EV93 gives C4H10N2O4 (P212121) (-1.5% biaxial strain in the (001) plane) a calculated min. direct gap of 4.920 eV. In experiments on unstrained C4H10N2O4 (P212121), the optical gap is 5.1 eV (single crystal, UV-vis absorbance and diffuse reflectance edge).
PBE0 gives RbPaF6 (rubidium protactinium fluoride) (Cmme, No. 67) a calculated min. direct gap of 7.304 eV.
HSE06+D3(BJ) predicts that C2H8ClN5O (P-1, No. 2) (uniaxial [001] strain of -1.5%) has a calculated min. direct gap of 6.001 eV and a hole conductivity effective mass (directional harmonic mean) of 4.262 m₀.
HSE06 gives Ag3AuHg2O8 (silver gold mercury oxide) (P-1, No. 2) a calculated min. direct gap of 2.009 eV.